At the DFT (r2SCAN) level, the La-Co-Ga compound La$_{5}$CoGa$_{2}$ (Pbam) shows a magnetic moment of 0.00 μB/atom.
At the DFT (r2SCAN) level, the scandium chromium cobalt boride Sc$_{2}$CrCo$_{5}$B$_{2}$ (P4/mbm) shows a magnetic moment of 0.06 μB/atom.
Experimentally, GdNiO3 (Pnma) has a saturation moment per atom of 1.5 μB (powder, in a saturating field, 2 K, magnetization to 14 T). At the r2SCAN+U level, the gadolinium nickel oxide GdNiO$_{3}$ (Pnma) shows a magnetic moment of 1.60 μB/atom.
At the DFT (r2SCAN) level, the strontium aluminum niobium oxide Sr$_{3}$Al$_{2}$NbO$_{9}$ (P-3m1) shows a magnetic moment of 0.00 μB/atom.
At the DFT (r2SCAN) level, the Mn-Ni-Pt compound Mn$_{6}$NiPt (P4/mmm) shows a magnetic moment of 0.99 μB/atom.
At the DFT (r2SCAN) level, LaNb2Fe9 (R-3m) shows a magnetic moment of 1.56 μB/atom.
At the DFT (r2SCAN) level, the sodium ruthenium oxide NaRuO$_{3}$ (R-3) shows a magnetic moment of 0.00 μB/atom.
According to r2SCAN+rVV10, the rubidium thallium plutonium selenide RbTl$_{3}$Pu$_{2}$Se$_{6}$ (C2/m) has a magnetic moment of 0.00 μB/atom.